DFT results

Pd2B (#58), biaxial ε_∥ = -2.4%, (100) plane by HSE06 → volume 12.4 Å³/atom; vs expt.: unstrained Pd2B (Pnnm): volume = 12.47 Å³/atom (diffraction)